Calculated properties

W5B21 (space group P63/m) by RPBE => average volume per atom 8.7 Å³/atom
Zn$_2$CaN$_2$ (space group P$\bar{3}$m1, No. 164) by optB86b-vdW => average volume per atom 12.3 Å³/atom
Cs2Ba3(P2O7)2 (space group P212121) by optB88-vdW => average volume per atom 17.6 Å³/atom [experiment: volume = 17.60 Å³/atom (296 K, diffraction)]
GaDy$_4$SbS$_9$ (space group Aea2, No. 41) by vdW-DF-cx => average volume per atom 21.2 Å³/atom [experiment: volume = 21.73 Å³/atom (293 K, diffraction)]
α-NaVO3 (space group C2/c) by B3LYP => average volume per atom 14.7 Å³/atom [experiment: NaVO3 (Cc): volume = 13.74 Å³/atom (diffraction)]
BeBr$_2$ (space group Ibam, No. 72) by PET-OMATPES (a learned potential that was trained on r2SCAN), at its own relaxed structure and not DFT's => average volume per atom 28.4 Å³/atom [experiment: volume = 26.77 Å³/atom (diffraction)]
gamma-PbCsI$_3$ (space group Pnma, No. 62) by r2SCAN+rVV10 => average volume per atom 46.7 Å³/atom [experiment: volume = 44.39 Å³/atom (293 K, diffraction)]
YCd$_4$O$_{10}$B$_3$ (space group Cm, No. 8) by vdW-DF2 => average volume per atom 12.8 Å³/atom [experiment: volume = 11.94 Å³/atom (293 K, diffraction)]